At the DFT-LDA level, sodium orthothioborate (C2/c) shows a V/N of 19.2 A^3/atom. As measured, it has a volume of 20.90 Å³/atom (diffraction).
At the PET-MAD-S 1.6 (machine-learned potential) level, the Ta-Co-Al compound TaCoAl₁₀ (R3̄) shows a V/N of 15.0 A^3/atom.
At the SevenNet-0+D3(BJ) (machine-learned potential) level, ZnO (P42/mnm) shows a V/N of 12.7 A^3/atom. When ZnO (P63mc) is measured, the volume is 11.80 Å³/atom (diffraction).
According to r2SCAN meta-GGA, ordered Cd₀.₅Hg₀.₅Se (R3m) (-3% equibiaxial strain in (0001)) has a V/N of 28.3 A^3/atom.
At the DFT-LDA level, double perovskite strontium zinc tungstate (P2₁/c) (+1% equibiaxial strain in (001)) shows a V/N of 12.2 A^3/atom. When unstrained Sr2ZnWO6 (P21/c) is measured, the volume is 12.52 Å³/atom (diffraction).
According to MACE-MPA-0 (machine-learned potential), the Re-Ru-Ir compound ReRu₄Ir₃ (P3m1) has a V/N of 14.2 A^3/atom.
At the DFT (PBEsol) level, HfFeGe (P-62m) (-3% biaxial strain in the (10-10) plane) shows a V/N of 14.2 A^3/atom.
According to DFT-LDA, WPtS₄ (tungsten platinum sulfide) (P2/m) has a V/N of 17.5 A^3/atom.
At the PBE+D3 level, Ga₃SbAs₂ (I4̄m2) shows a V/N of 25.5 A^3/atom.
At the PET-MAD-S 1.6 (machine-learned potential) level, ordered Ga₀.₇₅Al₀.₂₅Sb (P4̄m2) shows a V/N of 29.1 A^3/atom.
According to DFT (PBEsol), Cu2Al3 (Immm) (-0.8% uniaxial strain along [100]) has a V/N of 13.8 A^3/atom.
According to PET-MAD-S 1.6 (machine-learned potential), SnSiGe₈C₂ (Cm) (-1.6% equibiaxial strain in (010)) has a V/N of 19.0 A^3/atom.